Calculated properties

crystal	space group	case	theory	remark	result	experiment
Sc2BiFeO6	Cm	-1% biaxial strain in the (001) plane	PBE+U	-	largest atomic spin magnetic moment 3.749 Bohr magnetons	-
NaNiSnO4	Pmc2_1	-	PBE+U	-	largest atomic spin magnetic moment 1.390 Bohr magnetons	-
MnCrO4 (manganese chromate)	-	isolated sheet	WC	doubtful	largest atomic spin magnetic moment 2.770 Bohr magnetons	-
alpha-HFeO2	-	biaxial ε∥ = -0.75%, (001) plane	DFT-PBE	not the ground state	largest atomic spin magnetic moment 3.453 Bohr magnetons; ⟨σ∥⟩ (tension positive) -1.255 GPa	unstrained HFeO2 (α (goethite), Pnma): ordered moment = 4 μB (for Fe)
cubic perovskite KMnF3	Pm-3m	-1% biaxial strain in the (001) plane	BLYP	-	largest atomic spin magnetic moment 4.447 Bohr magnetons	unstrained KMnF3 (perovskite, Pm-3m): ordered moment = 5 μB (for Mn)
Fe4O3F5	Amm2	-2.25% uniaxial deformation along [010]	DFT-PBE	-	largest atomic spin magnetic moment 3.543 Bohr magnetons; elastic strain energy 3.314 meV atom⁻¹; σ_uniaxial (tensile > 0) -3.800 GPa	-
K2Mn6O13	C2/m	-	DFT (r2SCAN)	-	largest atomic spin magnetic moment 3.000 Bohr magnetons	-
SrMn4O8	R-3m	-	DFT (r2SCAN)	-	largest atomic spin magnetic moment 4.280 Bohr magnetons	-
KFeF3 (potassium iron(II) fluoride)	I4/mcm	-	DFT-PBEsol	doubtful	largest atomic spin magnetic moment 3.385 Bohr magnetons	KFeF3 (perovskite, Pm-3m): ordered moment = 4.4 μB (for Fe, neutron diffraction)
BaSrMn2O6	P-6m2	+2.4% uniaxial strain along [1-100], other dimensions held	DFT (r2SCAN)	not the ground state	largest atomic spin magnetic moment 2.812 Bohr magnetons; elastic strain energy 3.309 meV atom⁻¹; σ_uniaxial (tensile > 0) 3.625 GPa	-
CuMnO2	P-1	at 1.5 GPa	r2SCANh	-	largest atomic spin magnetic moment 3.751 Bohr magnetons	CuMnO2 (triclinic, magnetically ordered, P-1) at ambient pressure: ordered moment = 3.05 μB (powder, for Mn, earlier neutron diffraction)
ordered MnS0.5Se0.5	C222	-	RPBE	-	largest atomic spin magnetic moment 4.209 Bohr magnetons	-
stannite-type CFTSe	-	-	hybrid DFT (HSE06)	-	largest atomic spin magnetic moment 3.504 Bohr magnetons	-
SrCo3Sn4O12	Im-3	-	DFT (r2SCAN)	-	largest atomic spin magnetic moment 2.650 Bohr magnetons	-
MnSbO3	R3m	(0001) in-plane biaxial strain of -3%, no out-of-plane cell relaxation	DFT-PBEsol	-	largest atomic spin magnetic moment 3.592 Bohr magnetons; elastic strain energy 22.94 meV atom⁻¹; ⟨σ∥⟩ (tension positive) -9.789 GPa	-
KCrOF3	Pbam	-	DFT (r2SCAN)	-	largest atomic spin magnetic moment 2.090 Bohr magnetons	-
CoGa2O4	Fd-3m	-	hybrid DFT (HSE06)	not the ground state	largest atomic spin magnetic moment 2.525 Bohr magnetons	-
Fe3Co3Si2	R3m	-	DFT-PBEsol	-	largest atomic spin magnetic moment 2.689 Bohr magnetons	-
TiCrO4	Pmn21	+2.25% shear strain between [010] and [001]	hybrid DFT (HSE06)	-	largest atomic spin magnetic moment 1.737 Bohr magnetons	-
Co2NiZn7O10	P3m1	-	PBE+U	-	largest atomic spin magnetic moment 2.690 Bohr magnetons	-
RbMnP3O9	R3	-	DFT (r2SCAN)	-	largest atomic spin magnetic moment 4.600 Bohr magnetons	-
Pb3SnRu2O9	P4/mmm	biaxial ε∥ = +1.5%, (110) plane	DFT-PBEsol	-	largest atomic spin magnetic moment 1.247 Bohr magnetons; elastic strain energy 4.781 meV atom⁻¹; ⟨σ∥⟩ (tension positive) 4.008 GPa	-
PrBiTe2Cl2	P4mm	-	hybrid DFT (HSE06)	-	largest atomic spin magnetic moment 1.909 Bohr magnetons	-
Eu2AgCuAs2	P-6m2	on the lattice of Eu2AgCuP2	SCAN	-	largest atomic spin magnetic moment 6.611 Bohr magnetons	-